First-principles data

In the lab, BiVO4 (I41/a) shows a = 5.147, c = 11.722 Å (tetragonal scheelite type). In the lab, BiVO4 (pucherite, Pbcn) shows a density of 6.57 g/cm³. HSE06 predicts that tetragonal scheelite bismuth vanadate has a cell length a of 5.110 Å, a lattice parameter c of 11.63 Å, a mass density of 7.084 g/cm^3 and an average nearest-neighbor distance of 1.830 Å. HSE06 predicts that tetragonal CsNaMnTe2 [I-4m2] has a cell length a of 4.806 Å, a lattice parameter c of 15.80 Å, a mass density of 4.242 g/cm^3, an average nearest-neighbor distance of 3.149 Å and a mean Na–neighbor distance (4 nearest neighbors) of 2.910 Å. r2SCAN gives tetragonal CrFe2Pd2 [I4/mmm] (at 1.5 GPa) (remark: doubtful) a cell length a of 2.703 Å, a lattice parameter c of 18.56 Å, a mass density of 9.221 g/cm^3, an average nearest-neighbor distance of 2.625 Å, a minimum distance from Cr to its nearest neighbors of 2.620 Å and a maximum distance from Cr to its first-shell neighbors of 2.703 Å. r2SCAN gives rhombohedral CdGa4Sb4Se [R3m] a cell length a of 4.333 Å, a lattice parameter c of 53.23 Å, a mass density of 5.509 g/cm^3 and an average nearest-neighbor distance of 2.616 Å. When KTlCl4 (I41/a) is measured, a = 6.892, c = 15.327 Å (diffraction). r2SCAN predicts that KTlCl4 [I41/a] has a cell length a of 6.967 Å, a lattice parameter c of 15.21 Å, a mass density of 3.466 g/cm^3, an average nearest-neighbor distance of 2.586 Å and a mean Tl–neighbor distance (4 nearest neighbors) of 2.464 Å. r2SCAN gives monoclinic AlB5P5As [Pm] (-1% uniaxial strain along [010]) a cell length a of 5.850 Å, a length of lattice vector b of 3.290 Å, a lattice parameter c of 8.273 Å, a mass density of 3.242 g/cm^3, an average nearest-neighbor distance of 2.008 Å and a minimum distance from P to its nearest neighbors of 1.966 Å. In experiments on unstrained Ti (P6/mmm), a = 4.613, c = 2.825 Å (5.7 K, X-ray diffraction). In experiments on unstrained Ti (P63/mmc), the density is 4.5 g/cm³ (wire). r2SCAN gives hexagonal Ti (titanium) [P6/mmm] (+2.4% uniaxial strain along [1-100]) a cell length a of 4.641 Å, a lattice parameter c of 2.817 Å, a mass density of 4.614 g/cm^3, an average nearest-neighbor distance of 2.696 Å, a minimum distance from Ti to its nearest neighbors of 2.636 Å and a maximum distance from Ti to its first-shell neighbors of 3.045 Å. Measurements on HfSe3 (P21/m) find a = 5.379 Å (295 K, powder X-ray diffraction, on the paper's own axes). r²SCAN+D3(BJ) predicts that monoclinic HfSe3 (hafnium triselenide) [P21/m] has a cell length a of 5.398 Å, a length of lattice vector b of 3.724 Å, a lattice parameter c of 9.456 Å, a mass density of 7.320 g/cm^3, an average nearest-neighbor distance of 2.531 Å and a cell angle beta (conventional cell) of 97.57 degrees. r2SCAN gives tetragonal GaB4P4Sb [I-4] a cell length a of 7.651 Å, a lattice parameter c of 4.878 Å, a mass density of 4.171 g/cm^3 and an average nearest-neighbor distance of 2.047 Å. HSE06 gives InAl4SbAs4 [R3m] (+0.5% biaxial strain in the (11-20) plane) a cell length a of 4.157 Å, a lattice parameter c of 51.13 Å, a mass density of 4.210 g/cm^3, an average nearest-neighbor distance of 2.502 Å, a minimum distance from Sb to its nearest neighbors of 2.601 Å and a maximum distance from Sb to its first-shell neighbors of 2.670 Å. r2SCAN predicts that tetragonal Zn5S2Te3 [I-4m2] has a cell length a of 4.144 Å, a lattice parameter c of 28.76 Å, a mass density of 5.203 g/cm^3 and an average nearest-neighbor distance of 2.504 Å. As measured, Bi2S3 (Pnma) has a = 11.354, b = 3.991, c = 11.188 Å (diffraction, on the paper's own axes) and a density of 6.73 g/cm³. r²SCAN+D3(BJ) predicts that bismuthinite (Bi2S3) [Pnma] has a cell length a of 11.36 Å, a length of lattice vector b of 3.982 Å, a lattice parameter c of 11.07 Å, a mass density of 6.820 g/cm^3, an average nearest-neighbor distance of 2.653 Å and a minimum distance from Bi to its nearest neighbors of 2.607 Å.